Q: What does rev-vdW-DF2 give for zinc-blende gallium antimonide (remark: doubtful)?
A: The shear modulus (VRH average) is 24.58 GPa, the Young's modulus (Voigt–Reuss–Hill average) is 62.18 GPa, the C11 is 68.55 GPa, the C12 is 31.79 GPa, the C44 is 29.87 GPa and the ν_H is 0.265.
Experimentally, it has a shear modulus of 35.4 GPa (zincblende, isotropic polycrystal average), a Young's modulus of 76 GPa (sphalerite), a C11 of 88.5 GPa (ZnS type, single crystal, adiabatic), a C12 of 40.3 GPa (cubic), a C44 of 43.16 GPa (298 K, ultrasonic wave velocities) and a Poisson's ratio of 0.248 (isotropic average of measured elastic constants).